{"compound": "SrMoS3", "space_group": "Pm-3m", "system": "at 4.5 GPa", "method": "HSE03", "volume per atom [Å³/atom]": 20}
{"compound": "LaAlS3", "space_group": "R-3c", "system": "+3% uniaxial strain along [1-100], other dimensions held", "method": "PET-MAD-S 1.6 (machine-learned potential)", "strain energy per atom [meV atom⁻¹]": 7.079, "σ_uniaxial (tensile > 0) [GPa]": 3.723}
{"compound": "Sc2AsSb", "space_group": "P4/mmm", "method": "TM", "volume per atom [Å³/atom]": 23}
{"compound": "Fe3As", "space_group": "P6_3/mmc", "method": "MACE-MPA-0 (machine-learned potential)", "formation enthalpy [eV/atom]": 0.0}
{"compound": "Ag2CaSiS4", "space_group": "Pmn2_1", "system": "+1.5% biaxial strain in the (001) plane", "method": "DFT-HSE06", "calculated lowest direct bandgap [eV]": 3.259, "median optical transition energy E_med [eV]": 7.121}
{"compound": "Ag2CuAl", "space_group": "P4/mmm", "method": "DFT-r2SCAN", "remark": "without LO-TO splitting", "highest phonon wavenumber at q = 0 (without LO–TO splitting) [cm^-1]": 252}
{"compound": "chalcopyrite beryllium silicon nitride", "expt.": "BeSiN2 (wurtzite, P63mc): density = 3.12 g/cm³ (pycnometric)", "method": "DFT-r2SCAN", "density [g/cc]": 3.242, "average distance from each atom to its closest neighbor [Å]": 1.749, "cell parameter a [Å]": 4.054, "lattice parameter c [Å]": 8.120, "shortest interatomic distance involving Be [Å]": 1.771}
{"compound": "PtCuAl", "space_group": "Imma", "system": "on the lattice of RuCuAl", "method": "DFT-PBEsol", "DOS within ~0.2 eV of E_F [states/eV per atom]": 0.377}
{"compound": "germanium tetrabromide", "space_group": "I-42m", "system": "at 1.5 GPa", "method": "HSE06+D3", "calculated electronic band gap [eV]": 4.2}
{"compound": "TiSn2", "space_group": "Fddd", "method": "DFT-PBEsol", "volume per atom [Å³/atom]": 22}
{"compound": "Cd3SeTe2", "space_group": "C222", "method": "DFT (LDA)", "volume per atom [Å³/atom]": 28}
{"compound": "FeCo2Sn", "space_group": "P4/mmm", "system": "-1.6% biaxial strain in the (001) plane", "expt.": "FeCo2Sn (Fm-3m): saturation moment per atom = 1.295 μB (film, 5 K, magnetometry)", "method": "PBEsol+SOC", "net magnetic moment μ [μB/atom]": 1.2}
{"compound": "MnFe2Al", "space_group": "P4/mmm", "system": "on the lattice of MnFe2Ga", "method": "DFT (LDA)", "element-resolved orbital moment for the most magnetic element [μB]": 0.015}
{"compound": "GeSiC", "space_group": "I-4m2", "system": "+3% biaxial strain in the (001) plane", "method": "DFT-HSE06", "calculated lowest direct bandgap [eV]": 0.660}
{"compound": "Ge2Te5", "space_group": "C2/m", "system": "+1.8% shear strain between [100] and [010]", "method": "DFT-PBEsol", "strain energy per atom [meV atom⁻¹]": 0.600, "tangential stress [GPa]": 0.354}
{"compound": "ZrTeSe4", "space_group": "C2/m", "system": "+1.5% biaxial strain in the (100) plane", "method": "r²SCAN+D3(BJ)", "m_h* (harmonic average over directions) [m_0]": 0.170, "strain energy per atom [meV atom⁻¹]": 4.311, "mean in-plane stress (negative in compression) [GPa]": 1.718}
{"compound": "ZrTi3Bi2P2", "space_group": "P3m1", "method": "DFT-PBEsol", "elastic modulus C33 [GPa]": 178.3, "elastic modulus C44 [GPa]": 105.5, "ν_H": 0.260, "longitudinal sound velocity v_l (polycrystalline) [km/s]": 5.091, "S-wave velocity of the polycrystalline material [km/s]": 2.901, "elastic Debye temperature θ_D [K]": 359.6}
{"compound": "Si5C", "space_group": "P2/m", "system": "-2.25% biaxial strain in the (001) plane, other dimensions held", "method": "DFT-r2SCAN", "average distance from each atom to its closest neighbor [Å]": 2.062, "shortest C–neighbor distance in the first coordination shell [Å]": 1.622, "longest C–X distance (X = first-shell neighbor) [Å]": 1.622}
{"compound": "Zn3HfSnO7", "space_group": "I4mm", "method": "DFT-r2SCAN", "formation enthalpy [eV/atom]": -1.7}
{"compound": "monoclinic strontium aluminate", "system": "-1.5% biaxial strain in the (010) plane", "expt.": "unstrained SrAl2O4 (P21): refractive index = 1.649 (at 589 nm, least principal value)", "method": "DFT-PBEsol", "strong-absorption onset (α = 10 μm⁻¹) [eV]": 5.698, "reflectance R at λ = 589 nm [%]": 7.771, "index of refraction at 589 nm": 1.773, "imaginary part of the refractive index at 589 nm": 0.000, "index of refraction at 193 nm": 2.188, "imaginary part of the refractive index at 193 nm": 0.251}
{"compound": "Nb2MoO8", "space_group": "Cmm2", "system": "+3% biaxial strain in the (001) plane", "method": "DFT-PBEsol", "calculated electronic band gap [eV]": 1.0}
{"compound": "FePtPdCu", "space_group": "I-4m2", "method": "DFT (LDA)", "volume per atom [Å³/atom]": 13}
{"compound": "In2Al5P7", "space_group": "R3m", "system": "on the lattice of Ga2Al5P7", "method": "DFT-PBEsol", "CBM effective mass [m_0]": 0.34}
{"compound": "YPd5Se", "space_group": "P4/mmm", "method": "revTPSS", "remark": "doubtful", "index of refraction at 589 nm": 2.938, "imaginary part of the refractive index at 589 nm": 3.166}